{"compound": "FeTeSe", "space_group": "Pmn21", "system": "-1.5% uniaxial strain along [010]", "method": "B3LYP", "calculated energy band gap [eV]": 1.89}
{"compound": "hexagonal HfSiC₂", "space_group": "P6₃mc", "method": "GW (G₀W₀@PBE)", "calculated energy band gap [eV]": 1.41}
{"compound": "tetragonal digallium pentatelluride", "space_group": "I4/m", "experiment": "Ga2Te5 (I4/m): smallest direct gap = 1.36 eV (film, optical absorption corrected for scattering)", "method": "DFT (PBE)", "calculated energy band gap [eV]": 0.99}
{"compound": "rhombohedral ordered Si₀.₅Ge₀.₅", "space_group": "R3̄m", "system": "-1% (112̄0) biaxial strain", "experiment": "Si0.5Ge0.5 (alloy, amorphous): optical gap = 1.43 eV (film, hydrogenated a-Si,Ge:H, about 50 at.% Ge, magnetron sputtered, Tauc plot)", "method": "DFT (PBEsol)", "calculated energy band gap [eV]": 0.28}
{"compound": "Ir2Au2Ga3Al3", "space_group": "Pm", "system": "-1.6% uniaxial strain along [001]", "method": "DFT (PBE)", "calculated energy band gap [eV]": 0.00}
{"compound": "cubic BiNb₆Sb", "space_group": "Pm3̄", "system": "-1.5% (001) biaxial strain", "method": "DFT (PBE)", "calculated energy band gap [eV]": 0.00}
{"compound": "monoclinic Ga₄CaO₇", "space_group": "C2/c", "system": "-2% (001) biaxial strain", "method": "HSE06@PBE", "calculated energy band gap [eV]": 4.31}
{"compound": "zinc-blende mercury(II) selenide", "space_group": "F4̄3m", "system": "-2.4% (111) biaxial strain", "experiment": "unstrained HgSe (F-43m): band gap = 0.0 eV (zero-gap material)", "method": "PBE0", "calculated energy band gap [eV]": 0.00}